First-principles data

| formula | space group | case | theory | remark | theoretical band gap [eV] | experimental value |
|---|---|---|---|---|---|---|
| w-BN(11-20) slab | P6$_3$mc | 3.8 Å slab | GLLB-SC | - | 4.50 | bulk BN (h-BN, P63/mmc): band gap 5.9 eV (approximate) |
| In2TeSe | R3m | - | PBE+D3(BJ) | doubtful: the gap is so narrow that the bands may be crossed or inverted | 0.07 | - |
| ScGeSbTe$_4$ | R3m | - | DFT-LDA | - | 0.00 | - |
| In$_3$PAs$_2$(11-20) slab | P3m1 | 8.5 Å slab | r²SCAN | - | 1.35 | bulk In3PAs2 (alloy, F-43m): band gap 0.7 eV (0 K, transmission edge and photoluminescence) |
| InBi$_2$SbTe$_3$Se$_3$ | Cm | atomically thin sheet, 1L nanosheet | DFT-LDA | - | 0.67 | - |
| GeGa$_2$Te$_4$ | R3m | atomically thin sheet, 1L nanosheet | rVV10 | - | 0.00 | - |
| Zn$_2$SeS | P-4m2 | - | HSE06@PBE | - | 2.67 | - |
| HfTiO4 | I41/a | - | revPBE | - | 3.19 | HfTiO4 (orthorhombic, Pbcn): optical gap 3.42 eV (film, as deposited, indirect allowed transition, XPS Hf:Ti 0.48:0.52, optical absorption) |
| 2H-VS$_2$ | - | atomically thin sheet, 1L nanosheet | DFT-LDA | - | 0.00 | - |
| Ga$_3$AlP$_4$ | P-43m | - | HSE06@PBE | - | 2.26 | - |
| Na$_2$S | Pnma | - | HSE06@PBE | - | 3.24 | - |
| Sb4SeS3I4 | Pm | - | HSE | - | 2.03 | - |
| InSb-I | - | - | revTPSS | doubtful: the gap is so narrow that the bands may be crossed or inverted | 0.12 | band gap 0.17 eV (ZnS type, 298 K) |
| WTe$_2$ | - | atomically thin sheet | HSE | - | 1.70 | - |
| zinc-blende SnC(110) slab | - | 8.9-Å-thick slab passivated with hydrogen | GGA-PBEsol | - | 1.73 | - |
| InSc$_3$N$_4$(100) slab | I4/mmm | 9.0 Å slab | HSE03 | - | 2.15 | - |
| Be3B2O6 | P42/mnm | - | HSE06@PBE | - | 9.59 | - |
| ZrO$_2$ | - | (010) surface slab, thickness of about 8 Å, with substitution of the outermost Zr by Ti | TPSS | - | 2.47 | - |
| Sb$_2$S$_3$ | R-3m | - | HSE06@PBE | - | 0.56 | Sb2S3 (orthorhombic stibnite, Pnma): band gap 1.7 eV (single crystal, optical absorption) |
| NaCl-type SnTe | - | - | HSE | - | 0.19 | band gap 0.3 eV (rock-salt, 0 K, direct) |
| Zn2AsBr | R3m | (11-20)-oriented surface, slab thickness = 8.1 Å | PBEsol+D3(BJ) | - | 1.36 | - |
| NbGaS$_2$Se$_2$ | Pm | atomically thin sheet, 1L nanosheet | HSE | - | 0.00 | - |
| Na2BrCl | P4/mmm | (110) surface, 11.5 Å film | GGA-PBEsol | - | 4.61 | - |
| GaB$_2$As$_3$(110) slab | Cmc2$_1$ | 16.1 Å slab | HSEsol | - | 1.37 | - |
| GaInTe$_5$ | I-4 | - | GGA-PBEsol | - | 0.81 | - |
| Nb$_2$InScS$_4$Se$_4$ | Cm | atomically thin sheet, 2-layer slab | PBE+D3(BJ) | - | 0.00 | - |
| VCr$_2$O$_4$ | Fd-3m | - | GGA-PBEsol | - | 0.00 | - |
| B$_2$S$_2$Te | P-3m1 | atomically thin sheet, 1L nanosheet | DFT-LDA | - | 0.00 | - |
| zinc-blende AlP(110) slab | - | 9.7 Å slab | r²SCAN | - | 1.39 | bulk AlP (F-43m): band gap 2.45 eV (300 K, indirect absorption edge) |
| VIr3 | I4/mmm | - | r²SCAN | - | 0.00 | - |
| InScN$_2$ | P4/mmm | - | HSE | - | 1.69 | - |
| PdPtGeSi(010) slab | Pmc2$_1$ | 6.1 Å slab | revPBE | - | 0.00 | - |